Computed values

Task: estimate the DFT (r2SCAN) result for delta-niobium nitride (external pressure of 1.5 GPa).
Answer: volume 11.0 A^3/atom
When NbN (Fm-3m) at ambient pressure is measured, the volume is 10.50 Å³/atom (diffraction).

Task: estimate the DFT (r2SCAN) result for TiBiRu2O6 (space group R3) (remark: doubtful: it includes the strain energy of another functional's geometry).
Answer: ΔE_f -1.55 eV atom⁻¹

Task: estimate the SevenNet-l3i5 (machine-learned potential) result for CoLa2O4 (space group No. 139) (ε_biax = +2.4% in the (001) plane, all other strains zero).
Answer: strain energy per atom 12.54 meV/atom and mean in-plane stress (negative in compression) 5.845 GPa

Q: What does r2SCAN+SOC give for SnSi7C8 (space group No. 156)?
A: The electron effective mass m* is 0.39 m0.